Simulation summary

| Crystal | Symmetry | Case | Theory | Remark | Average volume per atom [Å³/atom] | experiment |
|---|---|---|---|---|---|---|
| CuCoRuTa | Pmmm, no. 47 | - | r2SCAN | - | 13.3 | - |
| Ga3Al3Ag8 | Pm, no. 6 | Pm ordering, 58% unlike pairs | r2SCAN | - | 16.8 | - |
| ZrSeTe | I212121 | -0.5% uniaxial strain along [010] | PET-OMat-S (machine-learned potential) | - | 38.2 | - |
| Sn2Si4GeC | Pm, no. 6 | P = 3 GPa | r2SCAN | - | 20.2 | - |
| MoTa2Ge2Si4 | C2, no. 5 | P = 3 GPa | PET-OMat-S (machine-learned potential) | - | 14.6 | - |
| Cd6TiO8 | Fm-3m | at 6 GPa | PBEsol | - | 12.9 | - |
| GaCr7 | I4/mmm, no. 139 | - | r2SCAN | doubtful | 13.2 | - |
| SrNa2Se2 | P-3m1, no. 164 | -2% (11-20) biaxial strain | PBEsol+D3(BJ) | - | 25.3 | - |
| GaIn5P5As | P3m1, no. 156 | - | r2SCAN | - | 25.3 | - |
| Ga5Al3Ca2 | Amm2, no. 38 | - | r²SCAN+SOC | - | 20.4 | - |
| PtPd5 | P-62m, no. 189 | - | MS-PBEl | - | 14.8 | - |
| Mg4Ca4Si3Ge | I4mm, no. 107 | +0.5% (001) biaxial strain | PET-MAD-S 1.6 (machine-learned potential) | - | 23.5 | - |
| rhombohedral CaUO4 | - | - | revTPSS | - | 12.8 | - |
| spinel cadmium indium oxide | - | P = 4 GPa | SevenNet-l3i5 (machine-learned potential) | - | 14.1 | CdIn2O4 (Fd-3m) at ambient pressure: volume = 13.75 Å³/atom (diffraction) |
| AlAsO4 | C2221 | -2% biaxial strain in the (001) plane | PBEsol | - | 14.9 | unstrained AlAsO4 (P3121): volume = 13.61 Å³/atom (173 K, diffraction) |
| Co6Ta7 | R-3m, no. 166 | - | EAM (force field) | - | 14.6 | - |